First-principles data

beta-yttrium disilicate (C2/m), cadmium at the silicon position (Cd_Si), 1 in 6 / DFT-LDA / total spin magnetic moment of the cell: 2 Bohr magnetons / max. atomic spin moment ms: 0.535 Bohr magnetons
Cs3BP2 (C2/c) / DFT-LDA / computed band gap: 1.49 eV
rhombohedral Au2AgZn4(0001) surface (R-3m), 20.7 Å film / HSE / computed band gap: 0.00 eV
Li3PS4 (Pmn21), neutral P-on-S antisite (site 1 of 3), 32-atom cell / PBE0 (remark: doubtful) / computed largest Eg near the Fermi energy: 2.404 eV
monoclinic Ru3Ir8 (C2/m) / GGA-PBEsol / V/N: 13.8 A^3/atom
PdPtSb2 (P-3m1), (10-10) surface, 3.6 Å film / rev-vdW-DF2 / electron work function: 5.11 eV
Sc6Ir5Pt (Cmmm) / PET-OMAD-S (machine-learned potential) (remark: without LO-TO splitting) / highest optical phonon frequency at Γ: 330 cm^-1
monoclinic tungsten diphosphide (C2/m), tantalum at the tungsten position (Ta_W), 1 in 12 / HSE / DOS within ~0.4 eV of EF: 0.236 states/eV per atom
orthorhombic MgCdHgS3(010) surface (Imm2), 6.2 Å film / MS-PBEl / IP: 5.66 eV
trigonal ordered Zr0.25Ti0.75Sb0.5P0.5 (P3m1), neutral titanium-on-antimony antisite defect (Ti_Sb) (next to 6 Ti), 32-atom cell / r2SCAN+rVV10 / DOS within ~0.4 eV of EF: 0.579 states/eV per atom
tetragonal ScNb2Si2(100) surface (P4/mbm), 10.3 Å film / HISS / computed band gap: 0.00 eV
monoclinic Pb4SnSSe4(100) surface (C2/m), 12.3 Å film / HSE / E_surf: 0.30 J/m^2
monoclinic TiMoSe4 (Cm), 2D sheet, 4 layers / rVV10 / electron work function: 5.75 eV
Ba2AuN (R-3m), (11-20) surface, 18.0 Å film / r²SCAN / IP: 2.55 eV
alpha-cristobalite SiO2 (P41212) / PET-MAD-S 1.6 (machine-learned potential) / V/N: 14.4 A^3/atom; vs lab value: volume 14.11 Å³/atom (10 K, diffraction)
tetragonal TiGaAl(001) surface (I41/amd), 18.0 Å film / r²SCAN / DOS within ~0.2 eV of EF: 0.420 states/eV per atom
trigonal LaAuAs(11-20) surface (P3m1), 4.4 Å film / r²SCAN (remark: doubtful) / DOS within ~0.2 eV of EF: 0.640 states/eV per atom
tetragonal FeRh2S4 (I41/amd), indium at the iron position (In_Fe), 1 in 4 / DFT-LDA (remark: doubtful) / DOS within ~0.4 eV of EF: 0.557 states/eV per atom / electron spin polarization in an energy window around EF: -16.01 % / total spin magnetic moment of the cell: 3.567 Bohr magnetons / max. atomic spin moment ms: 2.086 Bohr magnetons
hexagonal La6AlSb2 (P-62m) / GGA-PBEsol / lowest zone-center optical phonon frequency (negative if imaginary): 31.21 cm^-1
MgOsO4, (010) film, about 13 Å thick ({110} on the underlying tetragonal axes), with Se for the outermost O / HSE / DOS within ~0.2 eV of EF: 0.064 states/eV per atom / electron spin polarization in an energy window around EF: 42.56 %
Hf3TaFe4 (P4/mmm) / PBEsol+DMFT / long-time d-shell moment in the paramagnet (maximum over sites): 0.498 Bohr magnetons / largest instantaneous d-shell moment m_inst: 1.748 Bohr magnetons / mass enhancement factor: 1.653
rhombohedral Rb5CuBiSb (R3m) / WC (remark: doubtful: it includes the strain energy of another functional's geometry) / enthalpy of mixing ΔH_mix from the R-3m end members Rb5CuSb2 and Rb5CuBi2: 0.580 meV per atom
trigonal Hf6PdAs2 (P31m), yttrium at the hafnium position (Y_Hf) (4-fold site), 1 in 18 / GGA-PBEsol / DOS within ~0.4 eV of EF: 0.630 states/eV per atom
tetragonal CaCoSb2(100) surface (P4/nmm), 8.5 Å film / HISS / computed band gap: 0.00 eV
monoclinic Zr2PdGe2 (C2/m), neutral germanium-site vacancy (V_Ge) (next to 1 Ge, 3 Pd and 5 Zr), 30-atom cell, from the pure elements / HSE (remark: doubtful: it includes the strain energy of another functional's geometry) / energy of formation: 2.09 eV
Nb8Mn (I4/mmm), (100) surface, 14.5 Å film / r2SCAN+rVV10 / electron work function: 3.85 eV
MgLaCuZn (F-43m), (110) surface, 12.2 Å film / r²SCAN / mean distance to the closest neighbouring atom: 2.844 Å / film thickness t from the outermost nuclear positions: 10.36 Å / min. internuclear distance: 2.748 Å
monoclinic Co3Ni7 (C2/m), neutral cobalt-site vacancy (V_Co) (next to 12 Ni), 30-atom cell / GGA-PBEsol / DOS within ~0.4 eV of EF: 1.247 states/eV per atom / electron spin polarization in an energy window around EF: -67.53 % / total spin magnetic moment of the cell: 27.18 Bohr magnetons / max. atomic spin moment ms: 1.767 Bohr magnetons
orthorhombic ZnSi2O5 (Cmcm) / r²SCAN / average electron effective mass: 0.41 m₀
monoclinic Co5Pt7 (Cm), nickel at the cobalt position (Ni_Co) (site 4 of 5), 1 in 15 / HSE / DOS within ~0.4 eV of EF: 0.348 states/eV per atom / electron spin polarization in an energy window around EF: -14.28 % / total spin magnetic moment of the cell: 38 Bohr magnetons / max. atomic spin moment ms: 2.442 Bohr magnetons
Ta2WMo8 (C2/m), (001) surface, 13.6 Å film / r²SCAN / DOS within ~0.2 eV of EF: 0.763 states/eV per atom
tetragonal Fe2NiAs (I-4) / PET-OMat-S (machine-learned potential) / V/N: 12.3 A^3/atom